Computed values

yttrium hafnate pyrochlore, uniaxially strained by -1% along [001]; PBE; calculated lowest direct bandgap 3.092 eV
trigonal ordered AlAs0.5Sb0.5 (No. 156); HSE06; calculated lowest direct bandgap 1.014 eV
CdTiN2 (R-3m), +1.6% biaxial strain in the (0001) plane; GW (G0W0 from PBE); calculated lowest direct bandgap 1.993 eV
rutile GeO2 (P42/mnm); GW (G0W0 from PBE); calculated lowest direct bandgap 4.227 eV [expt.: band gap 4.68 eV (rutile)]
rhombohedral YAl3O6 (No. 146), uniaxially strained by +1.6% along [0001]; HSE06@PBE; calculated lowest direct bandgap 7.032 eV
monoclinic CaMgTe4 (No. 14); PBE0@PBE; calculated lowest direct bandgap 2.864 eV
BaSnF4 (P4/nmm); HSE06@PBE; calculated lowest direct bandgap 4.431 eV
Na2H6SnS6, sheet; PBEsol; calculated lowest direct bandgap 2.697 eV
Bi2Te2Se, sheet, +1.6% biaxial strain in its plane; r2SCAN+D3(BJ); calculated lowest direct bandgap 1.379 eV
cubic potassium fluorosilicate, +1% (001) biaxial strain; PBE; calculated lowest direct bandgap 7.113 eV [expt.: unstrained K2SiF6 (Fm-3m): optical gap 9.6 eV (powder, 7.3 K, exciton peak in synchrotron VUV luminescence excitation spectrum)]
antiperovskite Ca3NBi (Pm-3m); LDA; calculated lowest direct bandgap 0.347 eV
orthorhombic ordered Mg0.4Zn0.6O (No. 44), +1% (001) biaxial strain; r2SCAN; calculated lowest direct bandgap 1.956 eV [expt.: Mg0.4Zn0.6O (alloy, wurtzite, P63mc): optical gap 4.35 eV (film, 298 K, approximate, excitonic absorption edge, barrier layers, optical transmittance)]